S4Se2Ti3 (space group P3m1, trigonal), Te substituting for Se (site 2 of 2), sublattice concentration 1/8 by HISS -> electronic density of states near the Fermi level (within about 0.4 eV) 0.113 states/eV per atom
CGaV2 MAX phase, As substituting for Ga, sublattice concentration 1/8 by HSE06 -> electronic density of states near the Fermi level (within about 0.4 eV) 0.390 states/eV per atom
CN3Nb2Ta6 (space group P2/m, monoclinic), Mo substituting for Nb, sublattice concentration 1/4 by r2SCAN+SOC -> electronic density of states near the Fermi level (within about 0.4 eV) 0.401 states/eV per atom
L10 NiPt by BEEF-vdW -> electronic density of states near the Fermi level (within about 0.4 eV) 1.423 states/eV per atom, electron spin polarization in an energy window around E_F -37.04 %, maximum local spin moment 0.701 Bohr magnetons [observed: Ni0.5Pt0.5 (alloy, Fm-3m): ordered moment 0.28 μB (for Ni, magnetic diffuse neutron scattering)]